Calculated properties

trigonal Se (P3221); HSE06@PBE; theoretical Eg: 1.52 eV [experiment: band gap = 1.8 eV (0 K)]
TaNbRu6 (P4/mmm), uniaxially strained by +1.5% along [100]; r2SCAN meta-GGA; theoretical Eg: 0.00 eV
InAl2N3 (Cm), +3% (010) biaxial strain, out-of-plane dimension fixed; PBE0@PBE; theoretical Eg: 3.00 eV
ZrMo3N4 (P-3m1), under 6 GPa pressure; revTPSS; theoretical Eg: 0.00 eV
NaPd3 (I4/mmm); DFT (PBE); theoretical Eg: 0.00 eV
Bi2Te3, free-standing 2D crystal; DFT (PBE); theoretical Eg: 0.94 eV
β-pyrochlore CsOs2O6, under 12 GPa pressure; DFT (PBEsol); theoretical Eg: 0.00 eV [experiment: CsOs2O6 (β-pyrochlore, Fd-3m) at ambient pressure: band gap = 0 eV (a metal, no gap)]
AlPb2TaO6 (Amm2), constrained to the ScPb2TaO6 lattice; r2SCAN+rVV10; theoretical Eg: 2.97 eV
SnHfO4 (Pmn21); HSE06@PBE; theoretical Eg: 4.09 eV
HfZr3S8 (I-42m), under 1.5 GPa pressure; HSE06@PBE; theoretical Eg: 2.01 eV
BaLiAgGeSe4 (I-4); HSE06@PBE; theoretical Eg: 1.49 eV
PtTe2, sheet, +2% biaxial strain in its plane; revPBE; theoretical Eg: 0.77 eV
SnSi4Ge11 (Pm), (010)-plane biaxial strain: +2%; r2SCAN meta-GGA (remark: doubtful: the gap is so narrow that the bands may be crossed or inverted); theoretical Eg: 0.03 eV
Ca3SiO (Pm-3m); DFT (PBE); theoretical Eg: 0.00 eV [experiment: Ca3SiO (Pnma): band gap = 0.87 eV (powder, diffuse reflectance)]
Ba2TiSnO6 (Amm2), uniaxially strained by +2.4% along [001]; HSEsol; theoretical Eg: 3.65 eV
CsScI4 (Cmmm); PBE0; theoretical Eg: 3.29 eV
YAlBN3 (P3m1); GW (G₀W₀@PBE); theoretical Eg: 2.48 eV
InVC2 (P3m1), uniaxially strained by +2% along [0001]; DFT (PBEsol); theoretical Eg: 0.00 eV
PbZnSTe (P4/mmm); optB88-vdW; theoretical Eg: 0.00 eV
SnGeBi2Te5 (R3m); DFT-LDA (remark: doubtful: the gap is so narrow that the bands may be crossed or inverted); theoretical Eg: 0.06 eV
Hf3TiO8 (P-42m), constrained to the Hf3ZrO8 lattice; MS2; theoretical Eg: 3.70 eV
zinc-blende GaN (F-43m), +3% (110) biaxial strain, out-of-plane dimension fixed; GW (G₀W₀@PBEsol); theoretical Eg: 2.26 eV [experiment: unstrained GaN (β, F-43m): band gap = 3.23 eV (300 K, direct)]
SrTiN2 (P4/nmm), under 20 GPa pressure; DFT (PBEsol); theoretical Eg: 0.51 eV [experiment: SrTiN2 (P4/nmm) at ambient pressure: band gap = 1.63 eV (polycrystal, optical absorption edge)]
Sc2AlN3 (R3), constrained to the Ga2AlN3 lattice; HSE03; theoretical Eg: 4.24 eV
KBiTi2O6 (C2/m); r2SCAN+D3(BJ); theoretical Eg: 2.83 eV [experiment: K0.5Bi0.5TiO3 (alloy, P4mm): optical gap = 3.01 eV (ceramic, direct, UV-visible)]
In2Ga5AlN8 (Cm); HSE06@PBE; theoretical Eg: 2.35 eV
SrAl2TiO6 (P4/mmm), on the lattice of SrAl2ZrO6; HSE06+D3(BJ)-ATM; theoretical Eg: 1.27 eV
Au6GaAlF12 (R-3m); HSE06@PBE; theoretical Eg: 1.06 eV
MgSiN2 (P3m1); B3LYP; theoretical Eg: 3.28 eV [experiment: MgSiN2 (wurtzite-type superstructure, orthorhombic, Pna21): band gap = 5.6 eV (powder, X-ray absorption and emission spectroscopy)]
PtN6H12O4 (C2/m); rev-vdW-DF2 (remark: doubtful: the cells may be in different spin or electronic states, so their differences needn't come from the stated change); theoretical Eg: 0.20 eV
Ga3Al5N8 (P3m1), P3m1 order with 25% unlike pairs; HSE06@PBE; theoretical Eg: 4.25 eV
SiGe (Imm2); GW (G₀W₀@PBE); theoretical Eg: 1.01 eV [experiment: Si0.5Ge0.5 (alloy, amorphous): optical gap = 1.43 eV (film, hydrogenated a-Si,Ge:H, about 50 at.% Ge, magnetron sputtered, Tauc plot)]